DFT results

Compound	Space group	System	Functional	Remark	Result	experiment
MgHfAs2	R-3m	-	PET-OMAD-S (machine-learned potential)	without LO-TO splitting	highest-frequency Γ mode without LO–TO splitting 224 cm⁻¹	-
NbW3Se6Te2	Pm	-	PBE+D3(BJ)	-	ΔH$_{f}$ -0.5 eV per atom	-
ZrTa2	Fd-3m	-	PBE	-	mass density 12.32 g/cc; mean nearest-neighbour distance 2.945 Å; unit-cell parameter a 7.876 Å; avg. NN distance at the Ta site (6 neighbors) 2.784 Å	-
NbC	No. 225	cell parameters taken from HfC	PBE	-	bulk elastic modulus 184 GPa	unstrained NbC (Fm-3m): bulk modulus 296 GPa
In$_{6}$Se$_{5}$S	-	sheet	PBE0@PBE	-	theoretical direct gap E$_{g}$,dir 3.212 eV	-
HfZrPb$_{2}$O$_{6}$	No. 123	-	HSE06	-	theoretical direct gap E$_{g}$,dir 3.486 eV	-
Si	No. 12	-	PBEsol	-	cell volume per atom 21 A^3/atom	Si (Fd-3m): volume 20.02 Å³/atom (diffraction)
TiCl$_{4}$	No. 13	-	MACE-MPA-0+D3(BJ) (machine-learned potential)	-	cell volume per atom 26 A^3/atom	TiCl4 (P21/c): volume 29.62 Å³/atom (150 K, diffraction)
HgCu$_{2}$Zr	No. 225	-	SCAN	-	average DOS within approximately ±0.2 eV of the Fermi level 0.307 states/eV per atom; Fermi velocity averaged over the Fermi surface 6.118 10⁵ m/s	-
WTa$_{5}$C$_{6}$	No. 65	uniaxially strained by -1.5% along [001], zero transverse strain	PBE	-	average DOS within approximately ±0.4 eV of the Fermi level 0.342 states/eV per atom; σ$_{uniaxial}$ (tensile > 0) -13.00 GPa	-
TaTe$_{2}$	No. 166	-	PBE+D3(BJ)	-	(ρλ)_ab 11.34 10⁻¹⁶ Ω m²; ρ$_{0}$ × λ (∥ c) 36.71 10⁻¹⁶ Ω m²	-
ordered MgS₀.₂₅Se₀.₂₅Te₀.₅	P4̄2m, No. 111	-	PBEsol	doubtful	directionally averaged hole effective mass (harmonic mean) 0.613 m₀	-